Simulation summary

In2Al3GaAs4P2 (#8), pressure: 4 GPa; N12; theoretical band gap 0.93 eV
Nowotny–Juza LiZnP, pressure: 12 GPa; WC; theoretical band gap 1.00 eV; vs expt.: LiZnP (half-Heusler, F-43m) at ambient pressure: band gap 2.04 eV
K2NiF4-type Ca2SiO4, +3% (100) biaxial strain; ωB97X; theoretical band gap 11.23 eV
CsZn4P2As (#123); SCAN0; theoretical band gap 1.76 eV
NaLi2Zr3Rh3Sn3 (#44), pressure: 9 GPa; DFT-PBEsol; theoretical band gap 1.45 eV
Al4C2SSe (#82), shear strain of +1.8% between the [100] and [001] directions; TM; theoretical band gap 1.42 eV
WMoN (Imma); HSEsol; theoretical band gap 0.00 eV
TiVNi2Si4 (titanium vanadium nickel silicide) (#123); LDA (VWN); theoretical band gap 0.00 eV
Mn2FeOsSi8 (manganese iron osmium silicide) (#139); DFT-PBEsol; theoretical band gap 0.00 eV
K7TaO6 (R3); DFT-PBEsol; theoretical band gap 2.22 eV
CN (#58), (010) biaxial strain, ε∥ = -4.5%, ε⊥ = 0; WC; theoretical band gap 4.29 eV
WPd3 intermetallic (#139), pressure: 2.5 GPa; hybrid DFT (HSE06); theoretical band gap 0.00 eV
K2AuCuTe2 (potassium gold copper telluride) (#187); DFT (r2SCAN); theoretical band gap 0.00 eV
MgPdO3 (magnesium palladium oxide) (#148); DD-r2SCANH; theoretical band gap 3.19 eV
Sc4GaC2Sb (#187); r2SCAN+D3(BJ)-ATM+SOC; theoretical band gap 0.00 eV
Ta2NbIr intermetallic (#123); hybrid DFT (HSE06); theoretical band gap 0.00 eV
CGe12Si3 (#156); hybrid DFT (HSE06); theoretical band gap 0.00 eV
Cr2Ni3Pt3 intermetallic (#69); DFT (LDA); theoretical band gap 0.00 eV
BeMg3SeTeS2 (#8), ε_[010] = -0.8%, uniaxial; DD-r2SCANH+SOC; theoretical band gap 4.08 eV
HfZrGeN (P-6m2); BLYP; theoretical band gap 0.00 eV
SnGeHgO2Cl2 (#8); hybrid DFT (HSE06); theoretical band gap 2.80 eV
AuAlS2 (gold aluminum sulfide) (#166); DD-r2SCANH; theoretical band gap 2.67 eV
WRuCoPt intermetallic (#47), same cell size and shape as WRuCoNi; r2SCAN+rVV10; theoretical band gap 0.00 eV
AsSeBr (P63mc); rev-vdW-DF2; theoretical band gap 1.02 eV
CuAgSb (copper silver antimonide) (#129); hybrid DFT (HSE06); theoretical band gap 0.00 eV
NbTa5 intermetallic (#65); hybrid DFT (HSE06); theoretical band gap 0.00 eV
InGa2Sb3 (indium gallium antimonide) (#44); WC; theoretical band gap 0.00 eV
Al5Ni intermetallic (#123); PBEsol+DMFT; theoretical band gap 0.00 eV
HfTi2S5Se (#156), same cell size and shape as HfZr2S5Se; HSE06+D3(BJ); theoretical band gap 0.86 eV
PdNi2InSb (palladium nickel indium antimonide) (#156), pressure: 7.5 GPa; hybrid DFT (HSE06); theoretical band gap 0.00 eV
3R-AgAlO2, -0.5% (0001) biaxial strain; DFT-PBEsol; theoretical band gap 1.52 eV; vs expt.: unstrained AgAlO2 (3-layer polytype, R-3m): band gap 3.2 eV (powder, diffuse reflectance)
Cd3ZnSeTe3 (R3m); HISS; theoretical band gap 1.64 eV